Simulation summary

| Formula | Symmetry | System | Theory | Remark | Calculated VBM–CBM gap [eV] | expt. |
|---|---|---|---|---|---|---|
| O-form diphosphorus pentoxide | - | - | HSE06@PBE | - | 7.6 | P2O5 (amorphous): optical gap 8.6 eV (UV absorption edge) |
| w-BN | P63mc | - | HSEsol | - | 6.4 | BN (phase not stated): band gap 6.4 eV (300 K, indirect) |
| trigonal Al6PAs2Sb3 | P3m1 | +2.25% biaxial strain in the (0001) plane | PBE0 | - | 1.7 | - |
| BiSb3Se4Te2 | Pm | -3% biaxial strain in the (001) plane | HSEsol | doubtful: the step to a band edge, which was taken from another method's bands, may not hold here | 0.5 | - |
| rhombohedral yttrium orthoaluminate (YAlO3) | R-3c | -3.6% uniaxial strain along [0001], other dimensions held | DFT (PBE) | - | 4.9 | - |
| monoclinic GeSi2N4 | P21/m | -1% biaxial strain in the (001) plane | HSE06@PBE | - | 5.5 | - |
| rhombohedral PbSiC2 | R3m | - | DFT-LDA | - | 0.5 | - |
| cubic strontium hydride fluoride (SrHF) | F-43m | - | LAK | - | 4.9 | - |
| trigonal AuSbPBr | P3m1 | at 2 GPa | DFT-LDA | - | 0.0 | - |
| GaAlO3 | Cm | - | HSE06@PBE | - | 5.0 | GaAlO3 (alloy, R-3c): band gap 6.45 eV (film, XPS energy-loss onset) |
| hexagonal MoSeTe | P-6m2 | -1.5% biaxial strain in the (0001) plane | DFT (PBE) | - | 0.4 | - |
| monoclinic Pb4SnTe5 | C2/m | +1% biaxial strain in the (100) plane | mBJ | - | 0.7 | Pb0.8Sn0.2Te (alloy, Fm-3m): band gap 0.21 eV (300 K, p-type, near-surface region, from extrapolation of capacitance curve, electrolyte capacitance-voltage) |